| Formula | Method | Calculated band-gap energy [eV] | experiment |
|---|---|---|---|
| PbFCl-type lanthanum fluorosulfide | GW (G0W0@HSE06) | 3.02 | band gap = 2.71 eV (powder, diffuse reflectance) |